Calculated properties

formula	space group	case	method	remark	result	experiment
RbHfF5	Cmce, No. 64	-	DD-RSH-CAM with spin-orbit coupling	-	theoretical band gap 13.18 eV	-
CoSn4	Ccce, No. 68	(010) slab	r²SCAN	on (010), next to Sn	barrier to splitting adsorbed H2O in r2SCAN 1.00 eV; barrier to splitting gaseous H2O in r2SCAN 0.89 eV; energy of H2O's fragments side by side in r2SCAN 0.34 eV; transition-state energy for splitting H2O in r2SCAN 0.889 eV	-
orthorhombic dicadmium stannate	-	-	r2SCAN+rVV10	-	volume 12.6 Å³ per atom	volume = 12.51 Å³/atom (diffraction)
Na2AgSn2	I41/amd, No. 141	-	r2SCAN+rVV10	-	formation energy -0.20 eV per atom	-
La4Y11S22	C2/m, No. 12	-	r2SCAN+rVV10	-	density 4.18 g/cm³; energy above competing phases -3 meV/atom; cohesive energy 6.06 eV/atom; states at Fermi level 0.07 per eV per atom	-
CuCrO2	R-3m	-	r2SCAN+U+rVV10	-	formation energy -1.76 eV per atom	formation enthalpy = -1.738 eV/atom (delafossite 3R, powder, 298 K, third-law analysis of literature emf data with measured heat capacity)
MoAl2	Cmcm	(010) surface	RPBE	-	adsorption energy of H by RPBE -0.08 eV; adsorption energy of OH by RPBE -0.107 eV; adsorption energy of H less that of OH by RPBE 0.03 eV	-
Ca3PbS4	Pm-3m, No. 221	-	HSE06	-	theoretical least direct gap 1.47 eV; theoretical band gap with spin-orbit coupling 0.32 eV	-
Gd3InO6	R-3, No. 148	-	HSE06	-	theoretical band gap 4.98 eV	-
SrTi(BO3)2	R-3, No. 148	ion: Li, by: interstitial, directions: 1	a search for hops corrected in HSE06 (with a learned potential, which alone relaxed some or all structures)	-	migration barrier for interstitial Li along the easiest path, by HSE06 0.68 eV	-
Sc6Co5	I4/mmm, No. 139	-	r2SCAN, from the Fermi surface	-	mean plasma frequency 3.64 eV	-
La2Ti2O7	P21	-	HSE06	-	theoretical band gap 4.45 eV	optical gap = 4.0 eV
Sc2Ni6Ge	C2/m	(111) surface, no spin	r²SCAN	-	work function 3.25 eV	-
AlZr3N2	P63/mmc, No. 194	-	r2SCAN+rVV10	-	formation energy -1.47 eV per atom	-
CaLaN4	C2, No. 5	-	r²SCAN	-	bulk modulus 83 GPa	-
boron subarsenide (B6As)	-	(10-11) slab	r2SCAN+rVV10	about 0.5 eV less on a face of like energy	semilocal electron affinity 3.93 eV; semilocal ionisation energy 6.79 eV	-